MACE-MPA-0 (machine-learned potential) gives a C-on-P substitution (CP) (site 5 of 6) in AsGa₃In₄P₆ (Cm) (on 1 of 12 sublattice sites) a substitution energy of 2.71 eV.
DFT-PBEsol predicts that the (11-20) surface of GaBP2 (P3m1) (7.0 Å film) has an ionization energy of 5.18 eV.
HSE06@PBE predicts that the (11-20) surface of GaAl2P3 (P3m1) (7.8 Å film) has a computed smallest direct gap of 2.312 eV.
DFT-PBE gives a (110) film of LiSi2N3 (about 9 Å thick (on the ordered crystal's own axes)) an ionization energy of 5.51 eV.
DFT-PBE predicts that a (1 0 0) slab of ordered Ga₀.₈Al₀.₂As₀.₈Sb₀.₂ (Imm2) (film 8.3 angstroms in thickness) has an ionization energy of 4.75 eV.
HSE06@PBE gives a (1 0 0) slab of ordered Ga₀.₅Al₀.₅P (P4̄m2) (film 17.3 angstroms in thickness) an electron affinity of 4.16 eV.
DFT-PBE gives Co₄Ir (C2/m) a volume of 11.8 Å³/atom.
DFT-HSE06 predicts that a sheet of MnPS₃ (remark: not the ground state) has a net moment of 1.00 μB/atom.
DFT-HSE06 predicts that SSe₅Sn₃ (P3m1) has a computed widest gap near the Fermi level of 1.181 eV and a computed gap between filled and empty levels of 1.181 eV. As measured, SSe5Sn3 (alloy, P-3m1) has an optical gap of 1.41 eV (300 K, piezoreflectance).
DFT-PBEsol predicts that the (100) surface of Ti6CN5 (C2/m) (9.0 Å film) has a computed band gap of 0.00 eV.
DFT-r2SCAN predicts that a (1 0 0) slab of O₅Ta₂ (Cmmm) (film 7.7 angstroms in thickness) has a computed smallest direct gap of 3.687 eV. When bulk O5Ta2 (Amm2) is measured, the band gap is 4.0 eV (powder, diffuse reflectance).
PET-OMat-S (machine-learned potential) predicts that a neutral In-site vacancy (VIn) (site 1 of 3) in Al₃As₅In₃P (P3m1) (supercell size: 36 atoms, reference: pure elements) has a defect formation energy of 3.86 eV.
DFT-HSE06 predicts that BiO₂ScTe (Fmm2) (with -2% equibiaxial strain parallel to (110) in the ordered crystal's frame) has a computed widest gap near the Fermi level of 1.367 eV and a computed gap between filled and empty levels of 1.367 eV.
DFT (LDA) gives InGaAsSb (R3m) a density of states within about 0.2 eV of the Fermi level of 0.119 states/eV per atom.
DFT-PBEsol predicts that the (10-10) surface of Ti2HfCN2 (P-3m1) (10.7 Å film) has a surface energy of 3.21 J/m2.
DFT (LDA) predicts that a (112̄0) slab of AlBNSb (R3m) (film 6.8 angstroms in thickness) has a computed smallest direct gap of 0.381 eV.
DFT (LDA) gives F₆Li₂Pt (P4₂/mnm) an energy of formation of -2.43 eV/atom.
DFT-PBEsol predicts that a (112̄0) slab of ordered Mg₀.₂₅Zn₀.₇₅O (R3m) (film 6.4 angstroms in thickness) has a surface energy of 1.12 J/m2.
DFT-r2SCAN gives a (11-20) film of C₂WZr (approximately 9 Å thick, indexed in the ordered unit cell, with Ta on the outermost W sites) a work function of 3.65 eV.
DFT-PBE predicts that a (0 0 1) slab of clausthalite (PbSe) (film 12.2 angstroms in thickness) has an electron affinity of 3.31 eV. In experiments on PbSe (Fm-3m), the electron affinity is 4.2 eV.
DFT-PBEsol gives a Sb-on-Sn substitution (SbSn) in F₄PbSn (C222₁) (on 1 of 4 sublattice sites) (remark: doubtful) a net spin moment of the cell of 0.333 μB and a largest spin moment on one atom of 0.027 μB.
DFT (LDA) predicts that a sheet of SrHfTe6 (Amm2) (1 layer) has a density of states within about 0.2 eV of the Fermi level of 0.355 states/eV per atom.
DFT-PBEsol predicts that VNbO4 (I-4m2) has a density of states within about 0.2 eV of the Fermi level of 0.589 states/eV per atom, a spin polarisation near the Fermi level of 89.86 % and a largest spin moment on one atom of 1.336 μB.
DFT-PBEsol gives CaGe₂O₆Sn₃ (Cm) a mean electron mass of 0.42 m_e.
PET-OMAD-S+D3(BJ) (machine-learned potential) predicts that NaLi3InVO6 (P1) has a shear modulus (Hill average) of 26.22 GPa, a Young's modulus (Hill average) of 68.99 GPa, a highest zone-centre vibration of the computed cell of 873.9 cm⁻¹, an energy of mixing from Li4InVO6 and Na4InVO6 in the Cm structure of -14.23 meV/atom, a Poisson's ratio (Hill average) of 0.316 and a longitudinal speed of sound in a polycrystal of 5.189 km/s.
DFT-r2SCAN predicts that a (001) film of WMo2 (about 13 Å thick ({110} on the underlying cubic axes), with Ru for the outermost Mo) has a density of states within about 0.2 eV of the Fermi level of 1.060 states/eV per atom.
DFT-r2SCAN gives SnSiO4 (P21) a lattice constant a of 5.321 Å, a lattice constant b of 4.244 Å and a lattice constant c of 7.739 Å.
RPBE gives a neutral Ga-on-Al antisite in GaAlPN (Pmm2) (32-atom cell) (remark: doubtful) a density of states within about 0.4 eV of the Fermi level of 0.046 states/eV per atom.
DFT-PBE predicts that a neutral Hf-on-Ba antisite (site 2 of 2) in Ba3HfPb2O9 (P4/mmm) (30-atom cell, from the pure elements) has a defect formation energy of 3.85 eV.
PBE+D3(BJ) gives AsBiSeTe₂ (R3m) a volume of 28.2 Å³/atom.
DFT-PBE predicts that a (1 1 1) slab of face-centered cubic Pd (film 9.1 angstroms in thickness) has a density of states within about 0.2 eV of the Fermi level of 2.314 states/eV per atom.
DFT-r2SCAN predicts that a (112̄0) slab of As₃In₅N₂ (R3m) (film 4.0 angstroms in thickness) (remark: doubtful: it includes the strain energy of another functional's geometry) has a surface energy of 0.33 J/m2.